Simulation summary

Task: estimate the MN12-SX result for Ca3 Cu2 Mg2 P4 (P-3m1).
Answer: calculated widest gap in the density of states around E_F 1.097 eV and calculated electronic gap between occupied and empty levels 1.097 eV

Task: estimate the HSE06+D3(BJ) result for H4 O4 P2 Zn1 (Pmma).
Answer: calculated widest gap in the density of states around E_F 5.790 eV and calculated electronic gap between occupied and empty levels 5.790 eV

Q: What does HSE06 give for Hg1 Se1 Te1 Zn1 (P1)?
A: The calculated widest gap in the density of states around E_F is 0.801 eV and the calculated electronic gap between occupied and empty levels is 0.801 eV.

Task: estimate the DSH result for silver tetrathioarsenate (I-42m).
Answer: calculated widest gap in the density of states around E_F 1.994 eV and calculated electronic gap between occupied and empty levels 1.994 eV

Task: estimate the DD-RSH-CAM result for a neutral selenium vacancy (V_Se) (site 4 of 4) in Mg1 Se4 Te1 Zn4 (Cm) (30-atom host supercell).
Answer: calculated widest gap in the density of states around E_F 2.904 eV and calculated electronic gap between occupied and empty levels 2.904 eV

Task: estimate the HSE06 result for a neutral Si interstitial in Rb2SiAs2 (Ibam) (30-atom cell).
Answer: calculated widest gap in the density of states around E_F 1.579 eV and calculated electronic gap between occupied and empty levels 1.579 eV

Q: What does GW (G0W0 from PBEsol) give for neutral interstitial oxygen (O_i) in O6 Pb1 Sr1 Te1 (P312) (27-atom host supercell)?
A: The calculated widest gap in the density of states around E_F is 2.812 eV and the calculated electronic gap between occupied and empty levels is 2.812 eV.

Task: estimate the PBEsol result for Sb substituting for Te in Ge4Se3Te (Pmn21) (1 in 4).
Answer: calculated widest gap in the density of states around E_F 0.302 eV and calculated electronic gap between occupied and empty levels 0.000 eV

Task: estimate the HSE06 result for Cu1 Ga1 Se4 Sn1 (I-4).
Answer: calculated widest gap in the density of states around E_F 1.433 eV and calculated electronic gap between occupied and empty levels 1.433 eV
In the lab, Cu1 Ga1 Se4 Sn1 (tetragonal) shows a band gap of 1.42 eV.

Task: estimate the PBE0 result for a sulfur dopant on an oxygen site (S_O) (site 3 of 4) in Ge2 Lu1 O7 Y1 (C2) (1 of 21 replaced).
Answer: calculated widest gap in the density of states around E_F 5.885 eV and calculated electronic gap between occupied and empty levels 5.885 eV

Task: estimate the HSE06 result for a cobalt dopant on a boron site (Co_B) in copper(I) tetracyanoborate (P-43m) (1 of 4 replaced).
Answer: calculated widest gap in the density of states around E_F 1.988 eV, calculated electronic gap between occupied and empty levels 1.351 eV, total spin moment per cell 2 μ_B and maximum local spin moment 1.709 μ_B

Q: What does B1WC give for calcium zirconium trioxide (R-3)?
A: The calculated widest gap in the density of states around E_F is 6.341 eV and the calculated electronic gap between occupied and empty levels is 6.341 eV.

Task: estimate the HSE06 result for Se substituting for O (4-fold site) in Ba4Ta2O9 (P63/m) (1 in 18).
Answer: calculated widest gap in the density of states around E_F 4.333 eV and calculated electronic gap between occupied and empty levels 4.333 eV

Task: estimate the r2SCAN+D3(BJ) result for La3 O6 Y1 (R-3).
Answer: calculated widest gap in the density of states around E_F 4.304 eV and calculated electronic gap between occupied and empty levels 4.304 eV

Task: estimate the HSE06 result for a bismuth dopant on a tellurium site (Bi_Te) (site 6 of 7) in Ge1 Sb3 Sc1 Te7 (P3m1) (1 of 28 replaced).
Answer: calculated widest gap in the density of states around E_F 0.414 eV and calculated electronic gap between occupied and empty levels 0.000 eV

Task: estimate the PBEsol result for a gadolinium dopant on a titanium site (Gd_Ti) in titanium(IV) oxide-II (Pbcn) (1 of 8 replaced).
Answer: calculated widest gap in the density of states around E_F 2.409 eV and calculated electronic gap between occupied and empty levels 0.000 eV
Measurements on TiO2 (Pbcn) find a band gap of 3.18 eV (powder, nanostructure, valence-loss EELS and UV-VIS diffuse reflectance).

Task: estimate the HSE06 result for a neutral O vacancy (site 3 of 5) in MgSn2O5 (Cmc21) (32-atom cell).
Answer: calculated widest gap in the density of states around E_F 2.243 eV and calculated electronic gap between occupied and empty levels 2.243 eV

Task: estimate the DD-PBE0 result for a molybdenum dopant on a lutetium site (Mo_Lu) in M'-type lutetium orthotantalate (1 of 4 replaced) (remark: doubtful).
Answer: calculated widest gap in the density of states around E_F 3.421 eV

Task: estimate the HSE06 result for neutral interstitial gallium (Ga_i) in Al1 Ga2 In2 N5 (Cm) (30-atom host supercell).
Answer: calculated widest gap in the density of states around E_F 1.072 eV and calculated electronic gap between occupied and empty levels 0.000 eV

Q: What does HSE06 give for a bromine dopant on a selenium site (Br_Se) (5-fold site) in Ag1 Se3 Sr1 Y1 (Cmcm) (1 of 18 replaced)?
A: The calculated widest gap in the density of states around E_F is 2.112 eV and the calculated electronic gap between occupied and empty levels is 0.000 eV.

Task: estimate the r2SCAN+D3(BJ) result for alpha-mercury(II) sulfide.
Answer: calculated widest gap in the density of states around E_F 1.701 eV and calculated electronic gap between occupied and empty levels 1.701 eV
As measured, it has a band gap of 2.1 eV (red form).

Q: What does HSE06 give for a neutral O vacancy (4-fold site) in TiBi2FeO6 (R3) (30-atom cell)?
A: The calculated widest gap in the density of states around E_F is 1.657 eV, the calculated electronic gap between occupied and empty levels is 1.657 eV, the total spin moment per cell is 12 μ_B and the maximum local spin moment is 3.522 μ_B.

Task: estimate the PBE0 result for Se substituting for O (3-fold site) in CdSnO3 (Pnma) (8.33% Se).
Answer: calculated widest gap in the density of states around E_F 2.154 eV and calculated electronic gap between occupied and empty levels 2.154 eV
When undoped CdSnO3 (Pnma) is measured, the optical gap is 3.0 eV (at an unstated temperature).

Task: estimate the LDA result for an antimony dopant on a selenium site (Sb_Se) (site 2 of 5) in Al4 Ga4 Se5 Te3 (P3m1) (1 of 20 replaced) (remark: doubtful: the moment doesn't fit the electron count, so bands are partly filled on this k-mesh).
Answer: calculated widest gap in the density of states around E_F 0.516 eV and calculated electronic gap between occupied and empty levels 0.000 eV